| Compound | Symmetry | System | Method | Remark | Result | experimental value |
|---|---|---|---|---|---|---|
| ZnSnO2 | I4mm | - | LAK | - | direction-averaged hole mass m_h (harmonic mean) 0.548 mₑ | - |
| trigonal Ga3NPAs | P3m1 | - | PET-MAD-S 1.6 (machine-learned potential) | - | heat of formation -0.26 eV per atom | - |
| monoclinic ScSb3Se3Te3 | Cm | - | PBE+D3(BJ) | - | heat of formation -0.42 eV per atom | - |
| rhombohedral SnP3 | R-3m | at 4 gigapascals | PET-MAD-S 1.6 (machine-learned potential) | - | lowest zone-center optical phonon frequency (negative if imaginary) 78.61 cm⁻¹ | - |
| rhombohedral ZnPt2In3 | R3m | lattice fixed to that of MgPt2In3 | DFT-PBE | - | density of states within about 0.2 eV of the Fermi energy 0.442 states/eV per atom | - |
| Hf3ZrS3Se5 | P3m1 | +3.6% biaxial strain in the (0001) plane, other dimensions held | PBE+D3(BJ) | - | mean nearest-neighbor separation 2.636 angstrom; shortest Se–neighbor distance in the first coordination shell 2.702 angstrom; longest Se bond length in the first coordination shell 2.704 angstrom | - |
| BaSnZrNbO6 | P4mm | - | DFT-r2SCAN | doubtful: it includes the strain energy of another functional's geometry | heat of formation -2.76 eV per atom | - |
| orthorhombic ordered BaSi1.5Ge0.5 | Imm2 | uniaxial strain ε = +3% along [010] | PET-OMat-S (machine-learned potential) | - | cell volume per atom 26.9 Å3/atom | - |
| monoclinic ordered Ta0.25Nb0.75P | C2 | uniaxial strain ε = -2% along [100] | PET-OMAD-S (machine-learned potential) | - | strain energy E_s 6.772 meV/atom; tension-positive uniaxial stress -6.997 GPa | - |
| TaTi2SnSe8 | P2/m | +2.25% shear strain between [100] and [010] | PBE+D3(BJ) | - | density of states within about 0.4 eV of the Fermi energy 0.368 states/eV per atom; strain energy E_s 1.378 meV/atom; shear stress τ 0.878 GPa | - |
| rhombohedral ordered Ge1.5Si1.5N4 | R3 | uniaxial strain ε = -0.75% along [0001] | DFT-PBEsol | - | direction-averaged hole mass m_h (harmonic mean) 1.408 mₑ; strain energy E_s 0.836 meV/atom; tension-positive uniaxial stress -3.233 GPa | - |
| tetragonal In2GaAlN4 | I-4 | - | DFT-PBEsol | - | cell volume per atom 13.0 Å3/atom | - |
| rhombohedral CoNi | R-3m | - | DFT-PBEsol | - | unit cell dimension a 2.443 angstrom; unit cell dimension c 12.06 angstrom; mass density 9.405 g/cm^3; mean nearest-neighbor separation 2.443 angstrom | - |
| cubic Zn4SnSiO8 | F-43m | - | DFT-r2SCAN | - | electron effective mass m* 0.27 mₑ | - |
| tetragonal BaSrRu2O6 | P4/mmm | - | SevenNet-l3i5 (machine-learned potential) | - | cell volume per atom 13.0 Å3/atom | - |
| tetragonal Pb2ZrTiO6 | P4mm | uniaxial strain ε = -3% along [110] | DFT-PBEsol | - | static relative permittivity 117.9 | PbZr0.5Ti0.5O3 (tetragonal perovskite, mainly c-axis oriented, slight rhombohedral content, P4mm): static permittivity 250 (film, along c, 300 K, LCR meter) |